DFT results

Crystal; Symmetry; System; observed; Theory; Remark; Result
ReGa2; P6_3/mmc, no. 194; -; -; DFT (LDA); -; density of electronic states g(E) within roughly 0.2 eV on either side of the Fermi level 0.378 states/eV per atom
In; Im-3m, no. 229; -; -; DFT-r2SCAN; -; "density of electronic states g(E) within roughly 0.2 eV on either side of the Fermi level 0.443 states/eV per atom; average Fermi velocity 15.94 10⁵ m/s; elastic stiffness c11 36.84 GPa; elastic stiffness c12 42.73 GPa; elastic stiffness c44 7.26 GPa"
Hf2TiC2O; I4/mmm, no. 139; -; -; DFT-PBEsol; -; density of electronic states g(E) within roughly 0.2 eV on either side of the Fermi level 0.325 states/eV per atom
L12 ScIr3; Pm-3m, no. 221; with the lattice vectors of ScPt3; -; DFT-PBE; -; "density of electronic states g(E) within roughly 0.2 eV on either side of the Fermi level 1.120 states/eV per atom; average Fermi velocity 3.683 10⁵ m/s"
CsTiCl3; P6_3/mmc, no. 194; -; -; DFT-PBE; -; "density of electronic states g(E) within roughly 0.2 eV on either side of the Fermi level 0.509 states/eV per atom; spin polarization near the Fermi level 87.04 %"
NiO; Fm-3m, no. 225; -; ordered moment 1.9 μB (for Ni); WC; "not the ground state; doubtful"; "density of electronic states g(E) within roughly 0.2 eV on either side of the Fermi level 0.632 states/eV per atom; average Fermi velocity 3.044 10⁵ m/s; largest single-site spin moment (m_max) 1.389 μ_B"
CaZrGe2Si2; Imm2, no. 44; with the lattice vectors of BaZrGe2Si2; -; DFT-PBE; doubtful; density of electronic states g(E) within roughly 0.2 eV on either side of the Fermi level 0.478 states/eV per atom
CaSi2; Fm-3m, no. 225; -; -; DFT (LDA); -; "density of electronic states g(E) within roughly 0.2 eV on either side of the Fermi level 0.433 states/eV per atom; average Fermi velocity 6.146 10⁵ m/s; relative energy vs. the R-3m polymorph 838.9 meV per atom"
WReTe4; P-6m2, no. 187; -; -; DFT-r2SCAN; -; density of electronic states g(E) within roughly 0.2 eV on either side of the Fermi level 0.458 states/eV per atom
LaFeNi4; P-6m2; +2.4% biaxial strain in the (11-20) plane, other dimensions held; unstrained LaFeNi4 (alloy, P6/mmm): ordered moment 2.11 μB (for Fe, 20 K, neutron powder diffraction); DFT-PBEsol; -; "density of electronic states g(E) within roughly 0.2 eV on either side of the Fermi level 1.048 states/eV per atom; spin polarization near the Fermi level -60.68 %; largest single-site spin moment (m_max) 2.602 μ_B; average in-plane normal stress (+ tensile, − compressive) 7.444 GPa"
TaNbSe5; I4mm, no. 107; at 6 gigapascals; -; DFT-PBEsol; -; density of electronic states g(E) within roughly 0.2 eV on either side of the Fermi level 0.691 states/eV per atom
PtPd2NiSi4; Pm, no. 6; biaxial ε_∥ = +1%, (001) plane; -; DFT (LDA); -; "density of electronic states g(E) within roughly 0.2 eV on either side of the Fermi level 0.257 states/eV per atom; energy difference ΔE with respect to the unstrained lattice 1.843 meV per atom; average in-plane normal stress (+ tensile, − compressive) 2.567 GPa"
Ta2TiVB4; P2/m; -; -; DFT-PBEsol; -; density of electronic states g(E) within roughly 0.2 eV on either side of the Fermi level 0.274 states/eV per atom
Mn2GaAl2Ge; P4mm, no. 99; -; -; DFT-PBEsol; -; "density of electronic states g(E) within roughly 0.2 eV on either side of the Fermi level 0.322 states/eV per atom; spin polarization near the Fermi level -5.80 %; largest single-site spin moment (m_max) 2.031 μ_B"
PdO2; P42/mnm; -; -; DFT-r2SCAN; -; density of electronic states g(E) within roughly 0.2 eV on either side of the Fermi level 0.685 states/eV per atom
NiMo; P-6m2, no. 187; -; -; rev-vdW-DF2; -; "density of electronic states g(E) within roughly 0.2 eV on either side of the Fermi level 0.984 states/eV per atom; average Fermi velocity 4.387 10⁵ m/s"
Cu2MnGaSe4; I-4, no. 82; under uniaxial strain of -1% in the [001] direction; -; DFT (LDA); -; "density of electronic states g(E) within roughly 0.2 eV on either side of the Fermi level 0.317 states/eV per atom; spin polarization near the Fermi level 99.89 %; largest single-site spin moment (m_max) 4.205 μ_B"
SrAlGa; P-6m2, no. 187; -; -; BLYP; -; "density of electronic states g(E) within roughly 0.2 eV on either side of the Fermi level 0.513 states/eV per atom; average Fermi velocity 4.581 10⁵ m/s"
Pt6GeSi2; P31m, no. 157; biaxial ε_∥ = +1.5%, (0001) plane; -; DFT-PBEsol; doubtful: the cell's symmetry or starting geometry may have kept it from a lower structure; "density of electronic states g(E) within roughly 0.2 eV on either side of the Fermi level 0.182 states/eV per atom; energy difference ΔE with respect to the unstrained lattice 2.638 meV per atom; average in-plane normal stress (+ tensile, − compressive) 2.319 GPa"
BiSbS4; P-6m2, no. 187; -; -; PBE+D3(BJ); -; density of electronic states g(E) within roughly 0.2 eV on either side of the Fermi level 0.596 states/eV per atom
LiCuSn; P6_3/mmc, no. 194; -; -; MS2; doubtful; density of electronic states g(E) within roughly 0.2 eV on either side of the Fermi level 0.244 states/eV per atom
TiMoN2; P-6m2; -0.8% biaxial strain in the (0001) plane; -; DFT (LDA); -; "density of electronic states g(E) within roughly 0.2 eV on either side of the Fermi level 0.350 states/eV per atom; average Fermi velocity 2.150 10⁵ m/s; energy difference ΔE with respect to the unstrained lattice 3.011 meV per atom; average in-plane normal stress (+ tensile, − compressive) -6.644 GPa"
VH; Fm-3m, no. 225; with the lattice vectors of CoH; -; WC; -; "density of electronic states g(E) within roughly 0.2 eV on either side of the Fermi level 0.680 states/eV per atom; average Fermi velocity 3.699 10⁵ m/s"
PbWSe4; P2/m; -; -; DFT (LDA); -; density of electronic states g(E) within roughly 0.2 eV on either side of the Fermi level 0.356 states/eV per atom
Zr2HfCN2; P3m1, no. 156; with the lattice vectors of Ti2HfCN2; -; TPSS; -; density of electronic states g(E) within roughly 0.2 eV on either side of the Fermi level 0.246 states/eV per atom
HgTe; P6_422, no. 181; -; -; DFT (LDA); doubtful; density of electronic states g(E) within roughly 0.2 eV on either side of the Fermi level 0.034 states/eV per atom
hexagonal Ni2In; P63/mmc; -; -; BLYP; doubtful: the average over energy may be far from the value at the Fermi level itself, and can even change the other way; density of electronic states g(E) within roughly 0.2 eV on either side of the Fermi level 0.640 states/eV per atom
VTaSe4; P-6m2, no. 187; biaxial ε_∥ = -1.6%, (0001) plane; -; PBE+D3(BJ); -; "density of electronic states g(E) within roughly 0.2 eV on either side of the Fermi level 0.631 states/eV per atom; spin polarization near the Fermi level -18.61 %; largest single-site spin moment (m_max) 0.786 μ_B; energy difference ΔE with respect to the unstrained lattice 6.837 meV per atom; average in-plane normal stress (+ tensile, − compressive) -3.361 GPa"
WAs2; P6_222, no. 180; -; -; revTPSS; -; density of electronic states g(E) within roughly 0.2 eV on either side of the Fermi level 0.515 states/eV per atom
Sb4AlP2As3; I-4m2; on the lattice of In4AlP2As3; -; DFT-PBEsol; -; density of electronic states g(E) within roughly 0.2 eV on either side of the Fermi level 0.452 states/eV per atom
Si2CGe; P3m1, no. 156; uniaxial ε_[0001] = -3.6%, ε_⊥ = 0; -; LAK; -; "density of electronic states g(E) within roughly 0.2 eV on either side of the Fermi level 0.111 states/eV per atom; energy difference ΔE with respect to the unstrained lattice 22.19 meV per atom; uniaxial stress (tension positive) -12.94 GPa"
Hf3ZrN4; Imm2, no. 44; -; -; TPSS; -; density of electronic states g(E) within roughly 0.2 eV on either side of the Fermi level 0.246 states/eV per atom